Simulation summary

Formula; Symmetry; Case; measured; Theory; Remark; Result
Pb₄Hg₂SnTe₇; R3m; -; -; HISS; doubtful: the gap is so narrow that the bands may be crossed or inverted; calculated minimum direct band gap 0.640 eV
HfZrN₂O; I4mm; -; -; HSE06; -; calculated minimum direct band gap 3.204 eV
ZrGeO4; I41/a; -; -; HSE06; -; calculated minimum direct band gap 5.949 eV
CuAu-ordered CuInS₂; P-4m2; (110) biaxial strain, ε_∥ = +3%, ε_⊥ = 0; unstrained CuInS2 (I-42d): band gap = 1.56 eV (powder, optical transmission); HSE06; -; "calculated minimum direct band gap 1.023 eV; energy relative to the unstrained structure 16.34 meV/atom; average in-plane stress (tensile positive) 3.782 GPa"
Li₂TlPO₄; I-42m; -; -; HSEsol; -; "calculated minimum direct band gap 4.471 eV; direction-averaged hole mass m_h (harmonic mean) 0.872 m₀; elastic stiffness coefficient c11 99.09 GPa; elastic stiffness coefficient c12 75.60 GPa; elastic stiffness coefficient c13 42.63 GPa; elastic stiffness coefficient c33 98.05 GPa"
β-Ga2O3; C2/m; +2% uniaxial strain along [010]; unstrained Ga2O3 (β, C2/m): smallest direct gap = 4.9 eV (ARPES); r2SCAN; -; calculated minimum direct band gap 2.954 eV
Cu₂SnTe₃; Imm2; (010) in-plane biaxial strain of +1%; -; HSE12s; doubtful; calculated minimum direct band gap 0.378 eV
MgHgZn2Se4; P-4m2; -1.5% biaxial strain in the (001) plane; -; r2SCAN; -; calculated minimum direct band gap 1.185 eV
PbGe₂Si₅; I-42m; -; -; r2SCAN50; -; calculated minimum direct band gap 2.755 eV
LiSn₂I₅; C2; under uniaxial strain of +2% in the [100] direction, other dimensions fixed; -; r2SCAN; -; calculated minimum direct band gap 1.681 eV
LuScCu₂O₂Te₂; P4mm; constrained to the LuScCu₂O₂Se₂ lattice; -; B1WC; -; calculated minimum direct band gap 2.683 eV
K₃ClBr₂; P-3m1; under 2 GPa; -; HSE06; -; calculated minimum direct band gap 6.018 eV